Calculated properties

| Formula | Symmetry | Case | Functional | Remark | Calculated energy band gap [eV] | observed |
|---|---|---|---|---|---|---|
| monoclinic Mg$_{6}$S$_{5}$Se | #12 | (010)-oriented surface, 5.5 Å thin film | LDA | - | 0.36 | - |
| hexagonal Cu$_{6}$La$_{2}$Sr | #191 | (10-10)-oriented surface, 12.8 Å thin film | HSEsol | - | 0.00 | - |
| trigonal ZrHf$_{2}$C$_{2}$N | #164 | - | r2SCAN+SOC | - | 0.00 | - |
| hexagonal Zn$_{6}$Pt$_{3}$Sr$_{2}$ | #189 | - | SG4 | - | 0.00 | - |
| artroeite (H$_{2}$PbAlO$_{2}$F$_{3}$) | - | - | HSE12+SOC | - | 5.85 | - |
| cubic Ru$_{2}$TiSi | #225 | - | HSE | - | 0.78 | band gap 0.24 eV (polycrystal) |
| trigonal RuVBaO$_{6}$ | #149 | (11-20)-oriented surface, 7.7 Å thin film | HSE | not the ground state | 2.09 | - |
| MgCu2SiS2Se2 | Fmm2 | (110) surface, 5.5 Å film | N12-SX | - | 2.72 | - |
| sigma-Ni$_{2}$P$_{2}$O$_{7}$ | #14 | (010)-oriented surface, 9.8 Å thin film | HSE | not the ground state | 4.38 | - |
| tetragonal Pd$_{4}$Si | #125 | (101)-oriented surface, 9.1 Å thin film | HSE | - | 0.00 | - |
| Ca2AlSi | - | (010) film, about 11 Å thick (on the ordered crystal's own axes), with Li for the outermost Ca | HISS | - | 0.00 | - |
| monoclinic Nb$_{2}$Ti$_{5}$ | #15 | - | HSE | - | 0.00 | - |
| rhombohedral MoAg$_{2}$Br$_{6}$ | #148 | nanosheet, N = 2 layers | r2SCAN+rVV10 | - | 0.00 | - |
| tetragonal Cs$_{2}$SeF$_{4}$Cl$_{2}$ | #87 | (101)-oriented surface, 11.6 Å thin film | r²SCAN | - | 3.24 | - |
| alpha-RuP$_{4}$ | - | - | HSEsol | - | 1.47 | band gap 0.38 eV (r, CdP4 type, powder, 300 to 500 K, thermal gap, twice the resistivity activation energy, resistivity vs temperature) |
| orthorhombic HgMg$_{2}$Se$_{2}$Te | #36 | - | GGA-PBEsol | - | 1.24 | - |
| orthorhombic Hg$_{2}$SnCdSe$_{4}$ | #31 | (010)-oriented surface, 15.0 Å thin film | r²SCAN | - | 1.10 | - |
| cubic BiIrTh | #216 | (110)-oriented surface, 4.8 Å thin film | HSE | - | 0.73 | - |
| orthorhombic Al$_{8}$RhIr$_{2}$ | #71 | (001)-oriented surface, 5.7 Å thin film | HSE12s | - | 0.00 | - |
| rhombohedral WTa$_{2}$ZrC$_{4}$ | #160 | (11-20)-oriented surface, 6.3 Å thin film | HSE | - | 0.00 | - |
| Al$_{5}$Cu$_{2}$ | - | (101) thin film, about 8 Å thick, with cobalt in place of the outermost copper | HSE | - | 0.00 | - |
| monoclinic AgCuCr$_{2}$SbS$_{6}$ | #5 | - | HLE17 | - | 0.42 | - |
| orthorhombic Sn$_{5}$In | #65 | - | LDA | - | 0.00 | - |
| triclinic InPbCsBr$_{5}$Cl | #1 | - | HSE | - | 3.66 | - |